DFT results

Q: What does HSE06 give for LaYCdZn [P4mm]?
A: The average volume per atom is 26.7 Å3/atom.

As measured, Mg2GeO4 (Fd-3m) has a volume of 10.01 Å³/atom (diffraction).
Task: estimate the PBEsol result for tetragonal Mg₂GeO₄ [I4̄2d, No. 122].
Answer: average volume per atom 12.1 Å3/atom

Q: What does Stillinger-Weber (force field) give for rhombohedral Zn₄Se₃Te [R3m, No. 160]?
A: The average volume per atom is 24.3 Å3/atom.

Q: What does HSE06 give for monoclinic Pb₂CaMoO₆ [C2/m, No. 12]?
A: The average volume per atom is 14.2 Å3/atom.